DFT results

Formula & Symmetry & System & Functional & Volume [Å³ per atom] & measured \\
\hline
Pt$_5$Al$_6$O$_{12}$ & P-62m & - & DFT (r2SCAN) & 11 & - \\
BaLaO & P4/nmm & - & DFT (r2SCAN) & 39 & - \\
Sc$_6$Nb$_3$C$_8$ & P-31m & - & DFT (PBEsol) & 13 & - \\
Sc4GeSe2 & Cmcm & - & DFT (r2SCAN) & 21 & - \\
SnSO$_4$ & I4$_1$/amd & - & hybrid DFT (HSE06) & 15 & SnSO4 (Pnma): volume 13.87 Å³/atom (diffraction) \\
Ac5Rh2O12 & C2/m & - & DFT (r2SCAN) & 17 & - \\
Na$_2$MoO$_4$ & Pnma & - & r2SCAN+rVV10 & 15 & Na2MoO4 (Fd-3m): volume 13.50 Å³/atom (298 K, diffraction) \\
Sb$_8$O$_9$ & C2 & spin polarization neglected & r2SCAN+rVV10 & 20 & - \\
La2PbSb3Se2 & C2/m & - & r2SCAN+rVV10 & 29 & - \\
MgAlAsTe & Pca2$_1$ & - & hybrid DFT (HSE06) & 28 & - \\
K$_3$BeF$_5$ & I4/mcm & - & DFT (PBEsol) & 15 & K3BeF5 (P4/ncc): volume 15.38 Å³/atom (diffraction) \\
Cs$_2$ZnZrSe$_4$ & Fddd & - & r2SCAN+rVV10 & 35 & - \\
Ni7Pd & Fm-3m & - & DFT (r2SCAN) & 11 & - \\
OsRh$_7$Ge$_4$ & Pm & - & DFT (r2SCAN) & 14 & - \\
Hf$_5$SiN$_3$ & P6$_3$mc & - & DFT (r2SCAN) & 14 & - \\
orthorhombic GeS & - & - & r2SCAN+D4 & 22 & volume 20.48 Å³/atom (diffraction) \\
Al$_4$SiO$_8$ & C2/m & - & DFT (r2SCAN) & 10 & - \\
CuAlSi$_2$TeS$_5$ & P2 & - & DFT (r2SCAN) & 21 & - \\
CuPtO$_3$ & P-1 & - & r2SCAN+U & 11 & - \\
Ba$_8$Pb$_4$O$_{15}$ & P4mm & spin polarization neglected & hybrid DFT (HSE06) & 19 & - \\
half-Heusler ScNiSb & - & - & DFT (r2SCAN) & 19 & - \\
Sr$_5$Bi$_3$ & P6$_3$/mcm & - & r2SCAN+rVV10 & 38 & - \\
In3Al3SiS8 & C2 & - & r2SCAN+rVV10 & 24 & - \\
Lu8Si8O27 & P1 & - & DFT (r2SCAN) & 13 & - \\
Nb$_5$MoC$_6$ & Pmma & - & DFT (r2SCAN) & 11 & - \\
HfNiSb & P6$_3$mc & - & DFT (r2SCAN) & 18 & - \\
MgZn4Se5 & Pmn21 & - & DFT (r2SCAN) & 23 & - \\
Ag$_2$SiTe$_3$ & Imm2 & - & hybrid DFT (HSE06) & 31 & - \\
CaScHf$_3$N$_5$ & C2/m & - & DFT (r2SCAN) & 12 & - \\
Ti$_{15}$IrO$_{32}$ & C2 & - & r2SCAN+U & 12 & - \\
Hg(NO$_3$)$_2$ & Ccce & - & r2SCAN+D4 & 11 & - \\
NaGdHg$_{30}$Se$_8$S$_{24}$ & Cm & - & r2SCAN+rVV10 & 26 & - \\